* C2N2S2Sn in P-1: HSE06 hybrid DFT calculated lowest direct bandgap 3.241 eV; vs expt.: optical gap 3.37 eV (powder, diffuse reflectance)